First-principles data

Within PBEsol, tetragonal AgAuCu4Y6 (I4/mmm) is found to have a formation energy of -0.35 eV atom⁻¹.

cubic F3InNb (Pm-3m) was studied in SCAN, where its N(E) within ~0.2 eV of E_F equals 1.348 states/eV per atom.

orthorhombic La3Se7Ta (Cmcm) was studied in PBEsol, where its electron band mass equals 0.24 m₀.

Within r2SCAN+D3(BJ), triclinic C10H8Br2Cl2N2Pt (P-1) is found to have a V/N of 12.8 Å^3/atom. When it is measured, the volume is 13.07 Å³/atom (150 K, diffraction).

In5Ga3S8 (Pm) was studied in HSE06 (remark: doubtful: it includes the strain energy of another functional's geometry), where its formation energy equals -0.60 eV atom⁻¹.

hexagonal FGaSe (P63mc) was studied in HSE06, where its electron band mass equals 0.09 m₀.

Within optB86b-vdW, TiZnCd2 (P4/mmm) (on the lattice of TiZnIn2) is found to have a total magnetic moment per atom of 0.00 Bohr magnetons per atom.

tetragonal F2Mn2OSe2Sr2 (I4/mmm) (in the ferromagnetic phase) was studied in r2SCAN, where its total magnetic moment per atom equals 1.11 Bohr magnetons per atom.